Benchmark for Fe3S4 (Fd-3m)

Lattice constant a
- calculated, GGA-PBE: 9.478 Å
- measured: 9.876 Å
- measured: 9.88 Å (greigite, spinel type)
- measured: 9.881 Å (greigite)

Volume
- calculated, GGA-PBE: 15.16 Å³/atom
- measured: 17.20 Å³/atom (diffraction)

Net moment
- calculated, GGA-PBE: 0.278 μB/atom
- measured: 0.4843 μB (saturation moment per atom, powder, 10 K, magnetometry)

Density
- calculated, GGA-PBE: 4.615 g/cm³
- measured: 4.049 g/cm³ (greigite, directly measured, natural mineral)
- measured: 4.079 g/cm³ (300 K)
- measured: 4.05 g/cm³ (greigite, given as specific gravity)